Computed values

Task: estimate the HSEsol result for zinc tantalate (ZnTa2O6) (R3, no. 146).
Answer: electronic permittivity 4.60, lowest optical vibration at Γ 110 cm⁻¹ and highest vibration at Γ, with the longitudinal shift 986 cm⁻¹

Q: What does r2SCAN give for Li3Y2AlN4 (P-3m1, no. 164)?
A: The shear modulus is 111 GPa and the Young's modulus is 259 GPa.

Task: estimate the r2SCAN+rVV10 result for a (010)-oriented surface of (NO)F·4HF (Cc, no. 9).
Answer: surface energy 0.20 J/m2

Task: estimate the r2SCAN result for HgZnSnTe4 (I-4, no. 82) (temperature: 600, carriers: electrons, doping: 19).
Answer: mobility of electrons at 600 K by AMSET along the second-best axis 43 cm²/(V s), share of polar phonons in the pure crystal's scattering of electrons at 600 K 96 %, rate at which polar phonons scatter electrons in the pure crystal at 600 K 101.5 per ps, mobility with 10¹⁹ electrons per cm³ at 600 K by AMSET 30 cm²/(V s), conductivity with 10¹⁹ electrons per cm³ at 600 K by AMSET 49 S/cm and peak power factor with electrons at 600 K by AMSET along the best axis 21.4 μW/(cm K²)

Task: estimate the r2SCAN+U, with HSE06's ε∞ result for CoSnNb2O8 (C2/m, no. 12).
Answer: static permittivity 56.5

Task: estimate the HSE06 result for AcAs (Fm-3m, no. 225).
Answer: static permittivity 38.1

Task: estimate the r2SCAN+rVV10 result for HfMo2O8 (P-31c).
Answer: shear modulus 19 GPa and Young's modulus 49 GPa

Q: What does PBEsol give for Tb3Al (Pm-3m) (remark: 4f moments left out)?
A: The net moment is 0.00 μB/atom.

Task: estimate the r2SCAN result for Li2In3Si2Sb (Imm2).
Answer: shear modulus 36 GPa and Young's modulus 87 GPa

Q: What does a model fitted to full electron-phonon transport (PBEsol, on bands fitted to HSE06's, with spin-orbit coupling) give for zincblende boron phosphide (carriers: both)?
A: The best power factor with holes, as a mean over directions, by a model fitted to full matrix elements is 120 μW/(cm K²).

Q: What does a learned potential, harmonic, on a structure that the potential relaxed and DFT didn't give for Ti4GeB4N (R3m, no. 160) (element: Ge)?
A: The lowest optical phonon at Γ (negative if imaginary) by a learned potential is 113 cm⁻¹, the highest phonon at Γ without the LO shift by a learned potential is 919 cm⁻¹, the lowest phonon among the waves that double the cell (negative if imaginary) by a learned potential is 69 cm⁻¹, the most imaginary phonon (negative, or 0 if there is none) by a learned potential is 0 cm⁻¹, the top of the phonon spectrum by a learned potential is 919 cm⁻¹ and the mean phonon frequency by a learned potential is 459 cm⁻¹.

Q: What does LDA give for a (210)-oriented surface of cubic Laves phase TaCr2 (no spin)?
A: The surface energy is 3.77 J/m2.

Task: estimate the r2SCAN result for Ti3V2O6 (C2/m, no. 12) (wavelength: 633, thickness: 10) (remark: only rough, in a semimetal).
Answer: ratio of the second-greatest to the greatest of the three principal plasma energies 0.65

Q: What does r2SCAN give for FeInSn2O6 (R3, no. 146)?
A: The largest atomic moment is 3.29 μB, the magnetisation is 0.35 T, the size of the spin polarisation at Fermi level is 62 % and the lead of parallel spins over the best other order is 7 meV per magnetic atom.

Q: What does PBE0 give for ordered Hf0.5Zr0.5O2 (Cmmm, no. 65)?
A: The computed least direct gap is 6.14 eV, the computed band gap with spin-orbit coupling is 6.14 eV, the density is 7.29 g/cm³ and the energy above competing phases is 43 meV/atom.

Task: estimate the r2SCAN result for L10 NiCu.
Answer: computed band gap 0.00 eV

Q: What does r2SCAN give for Ag2Ge2Sb2Se5S (P2_1, no. 4)?
A: The density is 5.48 g/cm³, the energy above competing phases is 80 meV/atom and the cohesive energy is 3.03 eV/atom.

Task: estimate the r2SCAN+rVV10 result for barium diselenide (BaSe2) (C2/c, no. 15).
Answer: energy of formation -1.63 eV/atom

Task: estimate the r2SCAN result for CuBe2BS4 (I-4, no. 82).
Answer: energy of formation -0.80 eV/atom

Q: What does r2SCAN+rVV10 give for Y3InTe6 (Cmc21)?
A: The energy of formation is -1.32 eV/atom.

Task: estimate the HSE06 result for CdGeTeO6 (P312, no. 149).
Answer: net moment 0.00 μB/atom

Task: estimate the r2SCAN+rVV10 result for a (001)-oriented surface of alpha-lead tetrafluorostannate.
Answer: surface energy 0.17 J/m2

Q: What does r2SCAN+rVV10 give for Cs2CaSnCl6 (P4)?
A: The net moment is 0.00 μB/atom.

Q: What does r2SCAN+U give for GdTiO3 (Pnma, no. 62)?
A: The net moment is 1.20 μB/atom.
In the lab, it shows a saturation moment per atom of 1.2 μB (single crystal, magnetometry).